Calculated properties

Pb4SSe2Te (P4/mmm, No. 123) | SevenNet-l3i5 (machine-learned potential) | atomic volume: 31 Å³/atom
CsCl-type VRu, ε_biax = -1% in the (111) plane | HSE06 | atomic volume: 13 Å³/atom; vs experiment: unstrained VRu (Pm-3m): volume 13.37 Å³/atom (diffraction)
Ba2HfZrAu4Ga4 (Imm2, No. 44) | PBEsol | vL (polycrystal): 3.648 km s⁻¹ | transverse elastic wave velocity in the polycrystal: 1.971 km s⁻¹ | θD from elastic constants: 232.6 K
LuCuSi (P63/mmc) | PET-OMAD-S (machine-learned potential) | atomic volume: 17 Å³/atom; vs experiment: volume 17.33 Å³/atom (diffraction)